Simulation summary

- gaseous SiH3(SMe), name: (methanethiolato)silane: ωB97X-D3(BJ) Si partial atomic charge (Hirshfeld) 0.28 e, Hirshfeld partial charge of each terminal H ligand at the Si center -0.06 e, Hirshfeld charge on the methanethiolato ligand -0.07 e
- ScPd2Ga in Fm-3m: r²SCAN (remark: the lattice has imaginary phonons at 295 K in one or more functionals) lattice constant a 6.336 Å; vs measured: a = 6.346 Å (quoted from Dwight and Kimball)
- the reaction CH2CH* → CH2* + CH* on N-terminated ε-TaN(10-11): rev-vdW-DF2 r‡(C–C), breaking bond 2.55 Å, absolute value of the transition-state imaginary frequency, frozen slab 162 cm-1, net atomic Bader charges summed over the adsorbate in the transition state -1.48 e, zero-point vibrational energy correction to the forward reaction barrier -0.07 eV
- amorphous In-Ga-Zn oxide (In:Ga:Zn = 3:1:2), O atom (bonded to 4 Zn; 2.91 Å from the defect) at an O vacancy holding one H (charge +1; as H on metal; the missing O was bonded to 2 In and 2 Zn; nearest metals Zn at 1.9 Å, In at 2.1 Å, In at 2.9 Å, Zn at 3.1 Å and Ga at 3.1 Å): HSE06 on r²SCAN geometries (remark: such values missed their lab check; a learned potential made the glass) oxygen-17 quadrupolar coupling C_Q 0.97 MHz